1. Ru4Ir4Ni (I4/mmm): SevenNet-l3i5 (machine-learned potential) average volume per atom 14.0 Å3/atom
2. D019 Ti₃Al: PET-MAD-S 1.6 (machine-learned potential) average volume per atom 16.7 Å3/atom; vs experiment: volume = 16.72 Å³/atom (300 K, diffraction)
3. BeCdHgTe₃ (No. 8), neutral vacant Be site (VBe), 36-atom cell: hybrid DFT (HSE06) calculated maximum bandgap in the neighbourhood of the Fermi energy 1.430 eV, calculated HOMO-LUMO gap 0.000 eV
4. Ca₃N₂ (100) surface (No. 12), 4.9 Å film: DFT (PBEsol) E_vac − E_VBM 2.55 eV
5. Hf₂Nb₂In (No. 139), Al-on-In substitution (AlIn), 1 in 5: HISS density of states within about 0.4 eV of the Fermi energy 0.694 states/eV per atom
6. LaInAl (112̄0) surface (No. 187), 4.8 Å film: DFT (PBEsol) density of states within about 0.2 eV of the Fermi energy 1.264 states/eV per atom
7. TaMoS₃Se (No. 160), Te-on-Se substitution (TeSe), 1 in 4: MACE-MPA-0 (machine-learned potential) (remark: doubtful: it includes the strain energy of another functional's geometry) substitution energy E_sub 0.60 eV
8. Ni₃GeSe₄ (100) surface (No. 121), 10.7 Å film: hybrid DFT (HSE06) electron work function 4.99 eV